DFT results

* HfCl4 (space group P2/c): PBE+D3(BJ) m_e* 2.63 m0
* HfNbZr2Si4 (space group Pm): PET-OMat-S (machine-learned potential) Hill-averaged shear modulus G_H 95.62 GPa, polycrystalline Young's modulus (Hill) 237.2 GPa, Poisson's ratio (Hill) 0.240, polycrystalline P-wave velocity 6.360 km s⁻¹, transverse sound velocity v_t of the polycrystalline aggregate 3.718 km s⁻¹, Debye temperature from elastic constants 477.5 K
* Ge7Si9 (space group Pm), -1.2% equibiaxial strain in (010): Tersoff (force field) energy relative to the unstrained structure 3.693 meV per atom, average in-plane stress (tensile positive) -2.389 GPa
* hcp Ir (space group P6_3/mmc): LDA mean atomic volume 13.9 Å³ per atom [measured: Ir (Fm-3m): volume 14.15 Å³/atom (diffraction)]
* Zn5Se4Te (space group I-4m2): PBEsol formation energy -0.60 eV per atom
* ZnBaNF (space group P4/nmm): LAK hole conductivity effective mass (directional harmonic mean) 0.964 m0
* NiMnAs (space group Pmm2): PBEsol mean atomic volume 12.6 Å³ per atom
* TiKOSe (space group Pmm2), -0.75% equibiaxial strain in (100): PBE net spin moment 0.25 μB/atom
* ZnGeO3 (space group Pnma): PBEsol+U computed E_g^dir 2.178 eV
* SnGeSi2O8 (space group C2): r²SCAN a 7.114 Å, b-axis length 7.090 Å, c-axis lattice parameter 7.185 Å, volumetric mass density 3.442 g/cm³, mean nearest-neighbour (NN) spacing 1.660 Å, lattice angle β of the conventional cell 90.11 °
* Co2MoB4 (space group Immm): PBE a 3.024 Å, b-axis length 3.066 Å, c-axis lattice parameter 12.44 Å, volumetric mass density 7.402 g/cm³, mean nearest-neighbour (NN) spacing 1.936 Å, distance from boron to the closest atom in its first coordination shell 1.789 Å [measured: a = 3.013, b = 3.072, c = 12.524 Å (single crystal, 293 K, single-crystal X-ray diffraction, on the paper's own axes)]
* Be2RuPt (space group P4/mmm), at 6 GPa: PBEsol a 2.751 Å, c-axis lattice parameter 5.573 Å, volumetric mass density 12.37 g/cm³, mean nearest-neighbour (NN) spacing 2.379 Å, distance from ruthenium to the closest atom in its first coordination shell 2.365 Å, longest Ru bond length in the first coordination shell 2.365 Å
* Al2InAs2P (space group P3m1): GFN1-xTB (tight binding) mean atomic volume 23.0 Å³ per atom
* ZnCuO2 (space group P-4m2): PBE volumetric mass density 5.517 g/cm³, mean nearest-neighbour (NN) spacing 1.989 Å, a 3.206 Å, c-axis lattice parameter 4.713 Å, mean bond length between the Cu site and its 4 nearest neighbours 1.990 Å
* Sn5Cd3O8 (space group P4mm): rev-vdW-DF2 formation energy -1.17 eV per atom
* Ge2Y2Te5 (space group P-3m1), -1.5% equibiaxial strain in (0001): rVV10 mean atomic volume 31.6 Å³ per atom
* monoclinic ZrO2, under uniaxial strain of +1.2% in the [100] direction: PBEsol a 5.193 Å, b-axis length 5.190 Å, c-axis lattice parameter 5.298 Å, volumetric mass density 5.822 g/cm³, mean nearest-neighbour (NN) spacing 2.087 Å, distance from zirconium to the closest atom in its first coordination shell 2.054 Å [measured: ZrO2 (P21/c): a = 5.147, b = 5.204, c = 5.313 Å (X-ray powder diffraction, on the paper's own axes); unstrained ZrO2 (baddeleyite, P21/c): density 5.69 g/cm³ (specific gravity of pigment)]
* AlYO3 (space group R-3): HSE06@PBE computed E_g^dir 6.772 eV
* PtCr2P (space group C2): PBE formation energy -0.31 eV per atom
* antifluorite Li2Se (space group Fm-3m): HSE06@PBE computed band gap 3.79 eV
* SiC (space group F-43m), constrained to the GeC lattice: GLLB-SC computed E_g^dir 5.435 eV [measured: unstrained SiC (3C, F-43m): smallest direct gap 5.8 eV (X5v-X1c critical point transition, assigned with band calculation, reflectivity)]
* Ge-III, under uniaxial strain of -0.75% in the [110] direction: MACE-MPA-0 (machine-learned potential) energy relative to the unstrained structure 0.339 meV per atom, longitudinal stress in uniaxial tension (+) or compression (−) -0.653 GPa
* AlGa3P2As2 (space group Fmm2): PBEsol relative energy vs. Pmm2 ordering 0.670 meV per atom
* BeS2 (space group Cccm), +1.5% equibiaxial strain in (001): PBEsol computed band gap 1.05 eV
* GaB3P4 (space group P-43m): GW (G0W0 from PBE) computed E_g^dir 1.133 eV
* Al12Mo2NbTa (space group Pmmm), -3.6% [100] uniaxial strain, lateral dimensions fixed: vdW-DF density of states within about 0.4 eV of the Fermi energy 0.348 states/eV per atom
* Sc2Sb2SeTe5 (space group Cm): LDA formation energy -0.63 eV per atom
* TaBiCa2O6 (space group I4/m): LDA formation energy -2.81 eV per atom
* Sn2PbSrO6 (space group P4/mmm): LAK mean atomic volume 13.8 Å³ per atom
* Ag2CeSi2 (space group I4/mmm): PBEsol mean atomic volume 18.4 Å³ per atom [measured: volume 19.19 Å³/atom (diffraction)]
* zinc-blende GaAs (space group F-43m), +3% uniaxial strain along [110]: PBE volumetric mass density 4.926 g/cm³, mean nearest-neighbour (NN) spacing 2.499 Å, distance from arsenic to the closest atom in its first coordination shell 2.499 Å, longest As bond length in the first coordination shell 2.525 Å, mean transverse normal strain -0.656 % [measured: unstrained GaAs (zincblende, F-43m): density 5.317 g/cm³]
* HfO2 (space group P4_2/nmc), under uniaxial strain of +1% in the [001] direction: mBJ computed E_g^dir 6.478 eV [measured: unstrained HfO2 (phase not stated): smallest direct gap 5.9 eV]